In the lab, TaSn2 (Fddd) shows a volume of 22.04 Å³/atom (diffraction). TaSn2 (P6222) was studied in PBEsol, where its average volume per atom equals 20.2 Å³ per atom.
Mg4Pt2PdCu (R-3m, No. 166) was studied in r2SCAN, where its average volume per atom equals 15.5 Å³ per atom.
Within HSE06, Mg2GeSe4 (Fd-3m) (+1.5% biaxial strain in the (001) plane) is found to have an average volume per atom of 23.0 Å³ per atom.
chalcopyrite-type ZnSnP2 ((001) plane strained biaxially by -2%) was studied in PET-MAD-S 1.6 (machine-learned potential), where its average volume per atom equals 22.2 Å³ per atom.
Within PET-OMat-S (machine-learned potential), Mg2Pb5S5Se2 (Cm, No. 8) is found to have an average volume per atom of 25.3 Å³ per atom.
Within r2SCAN, NaAgBaMnV2O8 (P3m1, No. 156) is found to have an average volume per atom of 13.9 Å³ per atom.
ordered Ba0.5Sr0.5TiO3 (Cm, No. 8) was studied in PBEsol, where its average volume per atom equals 12.3 Å³ per atom.
PbCrS2 (P4/nmm, No. 129) was studied in PET-OMat-S (machine-learned potential), where its average volume per atom equals 22.8 Å³ per atom.
Within SG4, AgAu4AlSn2 (Pmm2, No. 25) is found to have an average volume per atom of 18.5 Å³ per atom.
Within HSE06, AgAl2AsSe2 (I-4m2, No. 119) is found to have an average volume per atom of 24.2 Å³ per atom.
Within PBEsol, Y6CoBiSb (P-6, No. 174) ((10-10) plane strained biaxially by +2%) is found to have an average volume per atom of 26.7 Å³ per atom.
Fe5Pt4Ni (Pmmm) (+2.4% biaxial strain in the (001) plane) was studied in MACE-MPA-0 (machine-learned potential), where its average volume per atom equals 14.0 Å³ per atom.
Measurements on unstrained BaSi2 (Pnma) find a volume of 29.03 Å³/atom (diffraction). orthorhombic BaSi2 (Pnma, No. 62) ((100) plane strained biaxially by +3.6%) was studied in r2SCAN, where its average volume per atom equals 30.8 Å³ per atom.
In experiments on ZnPo (F-43m), the volume is 31.39 Å³/atom (diffraction). zinc-blende ZnPo was studied in r2SCAN+SOC, where its average volume per atom equals 32.1 Å³ per atom.
When unstrained Ru2B3 (P63/mmc) is measured, the volume is 9.36 Å³/atom (diffraction). Ru2B3 (P63/mmc) (+2% biaxial strain in the (11-20) plane) was studied in OFR2, where its average volume per atom equals 9.6 Å³ per atom.
Zr2AuGa3 (R-3m) (+2.4% biaxial strain in the (11-20) plane) was studied in PET-MAD-S 1.6 (machine-learned potential), where its average volume per atom equals 17.9 Å³ per atom.
Within r2SCAN, HfTiNbGa (P4mm, No. 99) is found to have an average volume per atom of 17.9 Å³ per atom.
Within SCAN+rVV10, TlNiAlF6 (P312, No. 149) is found to have an average volume per atom of 14.9 Å³ per atom.
Hf2CoMg (F-43m) was studied in LDA, where its average volume per atom equals 16.7 Å³ per atom.
Cu2SnBi (P-3m1, No. 164) (P-3m1 ordered phase, 25% dissimilar pairs) was studied in PET-OMat-S (machine-learned potential), where its average volume per atom equals 20.6 Å³ per atom.
In experiments on unstrained YVO4 (I41/amd), the volume is 13.28 Å³/atom (diffraction). Within r2SCAN, scheelite-type YVO4 (I41/a, No. 88) ((100) plane strained biaxially by -2.4%) is found to have an average volume per atom of 11.5 Å³ per atom.
In the lab, SiC (24-layer polytype, R3m) shows a volume of 10.37 Å³/atom (diffraction). Within MACE-MPA-0 (machine-learned potential), SiC (P3m1, No. 156) is found to have an average volume per atom of 10.6 Å³ per atom.
Within MS0, Cs3Rb2AuSbP (R3m) is found to have an average volume per atom of 40.5 Å³ per atom.
VAg3 (Pm-3m) was studied in PBEsol, where its average volume per atom equals 16.5 Å³ per atom.